YFe2Ga2C (space group P4/mmm, No. 123) ((001) in-plane biaxial strain of +1.5%) was studied in SOGGA (remark: without LO-TO splitting), where its highest optical phonon frequency at Γ equals 522 1/cm.
Within GFN1-xTB (tight binding), Al4P3As (space group Amm2) (-4.5% biaxial strain in the (010) plane) is found to have an E_strained − E_unstrained of 38.64 meV atom⁻¹ and an average in-plane normal stress (+ tensile, − compressive) of -6.509 GPa.
Within SevenNet-0 (machine-learned potential), Ru4NiPt3P4 (space group P-43m, No. 215) is found to have a heat of formation of -0.5 eV atom⁻¹.
MgTe (space group F-43m) (+2% uniaxial strain along [110]) was studied in DSH, where its calculated electronic band gap equals 3.6 eV. Experimentally, unstrained MgTe (F-43m) has a band gap of 3.6 eV.
WMo3Te8 (space group Imm2, No. 44) was studied in HSE06, where its calculated electronic band gap equals 1.2 eV.
Within BLYP+D3(BJ)-ATM, BeZn3Te4 (space group P-43m, No. 215) is found to have a calculated electronic band gap of 1.8 eV.
Within rMS-RPBEl, CaPdRuSiGe (space group C2221, No. 20) is found to have a mean atomic volume of 18 Å³/atom.
Ba2SrMgS4 (space group P2/m, No. 10) was studied in r2SCAN+SOC, where its mean atomic volume equals 28 Å³/atom.
In2Al2N3As (space group Cmm2, No. 35) (P = 4.5 GPa) was studied in PET-OMat-S (machine-learned potential), where its min. optical phonon freq. at Γ (imag. as negative) equals 82.48 1/cm.
Ba2LaRuO6 (space group R-3, No. 148) was studied in HISS (remark: not the ground state), where its min. optical phonon freq. at Γ (imag. as negative) equals 34.60 1/cm.
Pt5Tl (space group Cmmm, No. 65) was studied in LDA, where its mean atomic volume equals 16 Å³/atom.
zinc fluorotitanate (space group Fm-3m, No. 225) (ε_biax = +3% in the (001) plane, all other strains zero) was studied in PBEsol, where its min. optical phonon freq. at Γ (imag. as negative) equals 64.87 1/cm, its mean high-frequency relative permittivity equals 2.476, its static refractive index n(0) averaged over directions equals 1.574 and its extraordinary minus ordinary refractive index equals -0.004.
Al4N2PAs (space group P3m1, No. 156) was studied in PET-OMat-S (machine-learned potential) (remark: without LO-TO splitting), where its highest optical phonon frequency at Γ equals 699 1/cm.
Within HISS, NaInTiF6 (space group P312) is found to have a calculated lowest direct bandgap of 4.617 eV, an arithmetic mean of the Voigt and Reuss shear moduli of 7.22 GPa, an E_VRH of 19.53 GPa, an elastic stiffness constant C11 of 40.19 GPa, an elastic stiffness constant C12 of 25.54 GPa and an elastic stiffness constant C13 of 14.15 GPa.
Within PBEsol, ReFePd (space group P3m1, No. 156) (remark: not the ground state; doubtful) is found to have a min. optical phonon freq. at Γ (imag. as negative) of 83.74 1/cm.
Within HSE06, InGa3P2Sb2 (space group P-4m2, No. 115) is found to have a calculated electronic band gap of 0.7 eV.
NaLaIn2Cl6 (space group R3, No. 146) was studied in evGW@r2SCAN, where its calculated electronic band gap equals 7.5 eV.
Y3AuNiCuAl3 (space group P-6, No. 174) was studied in optB86b-vdW, where its heat of formation equals -0.7 eV atom⁻¹.
Within HSE12s, Ti6SiSn2 (space group P-62m) is found to have a D(E) averaged from about 0.2 eV below to about 0.2 eV above EF of 0.395 states/eV per atom.
Within LDA, Ti4Mo3Pt (space group Pmmm, No. 47) is found to have a D(E) averaged from about 0.2 eV below to about 0.2 eV above EF of 1.060 states/eV per atom.
Within HSE06+BSE, MgZnS2 (space group I-42d, No. 122) (P = 4 GPa) is found to have a RI at 589 nm (incl. excitons) of 2.371.
KNaLiVSe4 (space group I-4) was studied in r²SCAN, where its heat of formation equals -1.1 eV atom⁻¹.
InGa4P3As2 (space group I-4m2) was studied in PET-MAD-S 1.6 (machine-learned potential), where its heat of formation equals -0.4 eV atom⁻¹.
Within LDA, SnPtS3Se (space group Cm) is found to have a CBM effective mass of 0.44 m_0.
Within SevenNet-0+D3(BJ) (machine-learned potential), Cd3HgMn2Te6 (space group P3m1, No. 156) (remark: not the ground state) is found to have a heat of formation of -0.2 eV atom⁻¹.
Within LDA, BaAg2SiSe2Te2 (space group C2, No. 5) is found to have a mean atomic volume of 27 Å³/atom.
Within HSE06, HgMnSSe (space group Cm, No. 8) (remark: not the ground state) is found to have a total magnetic moment per atom of 1.2 μB/atom.
Within PBEsol+D3(BJ), Ag2GeS2Te (space group Cmc21, No. 36) (+1.5% shear, axes [010] and [001]) is found to have an E_strained − E_unstrained of 0.225 meV atom⁻¹ and a τ of 0.200 GPa.
Li3TaSe2Te2 (space group Cmm2, No. 35) was studied in r²SCAN (remark: without LO-TO splitting), where its highest optical phonon frequency at Γ equals 381 1/cm.
Within LDA, Cd6SeS5 (space group P-62m) is found to have a calculated electronic band gap of 0.6 eV.
TaTiW (space group Imma) (on the lattice of ZrTiW) was studied in r²SCAN, where its mean NN distance equals 2.805 Å and its Ta-site bond length averaged over the 16 nearest neighbours equals 3.208 Å.
Within r²SCAN, Mg2Er (space group I41/amd) is found to have a D(E) averaged from about 0.4 eV below to about 0.4 eV above EF of 1.868 states/eV per atom, an electron spin polarization in an energy window around EF of -54.02 % and a highest spin magnetic moment among all atomic sites of 2.716 Bohr magnetons. Measurements on Mg2Er (P63/mmc) find an ordered moment of 7.6 μB (for Er, 3.7 K, neutron powder diffraction).